Computed values

CdO$_6$Zn$_5$ in Pmm2, (001) biaxial strain, ε = +0.8% by PET-OMAD-S (machine-learned potential) -> mean atomic volume 12 Å^3/atom
W (tungsten) in Im$\bar{3}$m by optB88-vdW -> C$_{44}$ 141.1 GPa, polycrystalline Poisson's ratio ν (Hill average) 0.291, longitudinal sound speed in the polycrystalline material 5.125 km s⁻¹, v$_t$ (polycrystal) 2.783 km s⁻¹, Θ$_D$ (elastic) 366.2 K [expt.: C44 151 GPa (bcc, single crystal, 298 K), Poisson's ratio 0.28 (bulk), longitudinal speed of sound 5180 m/s (298 K, annealed), transverse speed of sound 2.9 km/s, Debye temperature 400 K (low-temperature value)]
Al1 Bi1 Fe2 O6 in No. 146 by revTPSS -> maximum spin magnetic moment on a single atom 3.800 Bohr magnetons
CdIn$_2$Sb$_4$Sn in Cm, ε$_{biax}$ = +1.5% in the (001) plane, all other strains zero by GGA-PBEsol -> avg. in-plane stress (+ = tension) 1.367 GPa
GaIn$_5$S$_6$, ultrathin sheet by GGA-PBEsol (remark: doubtful) -> valence band maximum below the vacuum level 6.3 eV
Cd$_2$HgMgSe$_4$ in Amm2 by GGA-PBE -> B$_0$ 44 GPa
GaIn$_3$O$_6$ in R3 by GGA-PBEsol -> computed energy band gap 1.1 eV
Ge$_9$Si in Imm2 by HSEsol (remark: doubtful: the step to a band edge, which was taken from another method's bands, may not hold here) -> computed energy band gap 0.8 eV
MoO$_6$W in P4/nmm, P4/nmm-ordered, unlike-pair fraction 100% by r²SCAN -> E$_f$ -2.2 eV per atom
GeSSe in P-3m1, +1.5% biaxial strain in the (0001) plane by PBE+D3(BJ) -> out-of-plane strain normal to (0001) -1.601 %
SnO (tin monoxide), ultrathin sheet by GGA-PBEsol (remark: doubtful: it relaxed to a cell whose proportions differ from the given one's by over 8%) -> hole eff. mass (directional harmonic avg.) 0.921 mₑ
SSe$_2$TeZr$_2$, ultrathin sheet, +1% equibiaxial in-plane strain by r²SCAN (remark: doubtful) -> electron affinity χ 5.1 eV
N$_4$PSc$_4$Ti in Cm, ε$_{biax}$ = -4.5% in the (100) plane, all other strains zero by GGA-PBEsol -> average DOS within approximately ±0.2 eV of the Fermi level 0.201 states/eV per atom, E$_{strain}$ 75.75 meV atom⁻¹, avg. in-plane stress (+ = tension) -24.29 GPa
Ba$_2$Cl$_2$Cu$_3$O$_4$ in I4/mmm by LDA -> crystallographic density D$_x$ 5.005 g/cm3, mean nearest-neighbor separation 2.256 Å, lattice parameter a 5.410 Å, length of lattice vector c 13.61 Å, ⟨d$_{NN}$⟩ (Ba site, 4-fold coordination) 2.736 Å [expt.: a = 5.519, c = 13.834 Å (single crystal, single-crystal X-ray diffraction)]
NbO$_8$Zr$_3$ in P$\bar{4}$m2, (001) biaxial strain, ε = -3% by GGA-PBEsol (remark: doubtful) -> average DOS within approximately ±0.4 eV of the Fermi level 0.272 states/eV per atom, E$_{strain}$ 38.12 meV atom⁻¹
N$_2$NbTa in Pmm2 by GGA-PBEsol -> mean atomic volume 11 Å^3/atom
NaInO$_2$ (sodium indate) in R$\bar{3}$m, [11$\bar{2}$0] axis strained uniaxially by +2% by PBE0@PBE -> computed direct band gap 4.200 eV [expt.: unstrained NaInO2 (rhombohedral delafossite, R-3m): band gap 3.9 eV (powder, diffuse reflectance spectroscopy)]
orthorhombic zinc silicon nitride in Pna2$_1$, (010) biaxial strain, ε = -1% by GGA-PBE -> lowest Γ-point phonon frequency excluding acoustic modes (imaginary reported as negative) 138.0 cm-1, relative permittivity ε$_r$ (electronic contribution, averaged over directions) 5.117, orientationally averaged refractive index in the long-wavelength limit 2.262 [expt.: ZnSiN2 (Pna21): refractive index 2.18 (film, at 676.4 nm, in the basal plane, TM guided mode, assumed to be n_y)]
Ga2TeSe in R3m by HSE06@PBE -> computed energy band gap 0.7 eV [expt.: GaTe0.5Se0.5 (alloy, monoclinic, C2/m): band gap 1.8 eV (nanostructure, photoluminescence)]
Li8SnO6 in P63cm by PBE+U -> computed direct band gap 2.599 eV
Li$_2$Na$_2$OSe in R3m by PBE+D3 (remark: doubtful) -> hole eff. mass (directional harmonic avg.) 0.663 mₑ
Br$_6$Cs$_2$CuY in Fm$\bar{3}$m by r²SCAN+SOC -> computed direct band gap 2.822 eV
In2GaAlO6 in P-6m2 by GGA-PBEsol -> hole eff. mass (directional harmonic avg.) 1.780 mₑ
CsFeNb2O7 in Pmc21 by r²SCAN -> maximum spin magnetic moment on a single atom 4.050 Bohr magnetons